Task: estimate the BLYP result for Zn$_{3}$CdSe$_{4}$ [#160] (biaxial ε$_{∥}$ = +2.4%, (11$\bar{2}$0) plane).
Answer: cell volume per atom 26.9 Å³/atom

Q: What does rVV10 give for ZrHf$_{2}$Te$_{3}$S$_{2}$Se [#8]?
A: The cell volume per atom is 28.3 Å³/atom.

Q: What does HSE06+D3 give for InSiS$_{3}$ [#162] (biaxial ε$_{∥}$ = -1%, (0001) plane)?
A: The cell volume per atom is 21.9 Å³/atom.

Task: estimate the r2SCAN+D3(BJ) result for Te$_{2}$As$_{2}$S [#166] (at 2 gigapascals).
Answer: cell volume per atom 24.2 Å³/atom

When Cu2SrSi2 (I4/mmm) is measured, the volume is 17.64 Å³/atom (diffraction).
Q: What does PET-OMAD-S (machine-learned potential) give for Cu$_{2}$SrSi$_{2}$ [#69]?
A: The cell volume per atom is 16.8 Å³/atom.

Q: What does optB88-vdW give for Lu2S2Te [P-3m1]?
A: The cell volume per atom is 25.3 Å³/atom.

Task: estimate the r2SCAN+D3(BJ) result for W$_{2}$CSe$_{2}$ [#166].
Answer: cell volume per atom 16.9 Å³/atom

Q: What does PET-MAD-S 1.6+D3(BJ) (machine-learned potential) give for Rb$_{4}$ClBr$_{3}$ [#221] (-2.4% [110] uniaxial strain)?
A: The cell volume per atom is 39.0 Å³/atom.

Q: What does PBEsol+D3(BJ) give for Cd$_{2}$Ag$_{2}$I$_{3}$Cl$_{3}$ [#8]?
A: The cell volume per atom is 27.2 Å³/atom.

Task: estimate the DFT (PBEsol) result for Mo$_{4}$TiNb [#35].
Answer: cell volume per atom 15.7 Å³/atom

Task: estimate the r2SCAN meta-GGA result for Sn$_{2}$SiGe$_{3}$ [#156].
Answer: cell volume per atom 26.3 Å³/atom

In the lab, unstrained IrO2 (P42/mnm) shows a volume of 10.68 Å³/atom (diffraction).
Q: What does r2SCAN meta-GGA give for IrO2 [P42/mnm] (-1% uniaxial strain along [100])?
A: The cell volume per atom is 10.6 Å³/atom.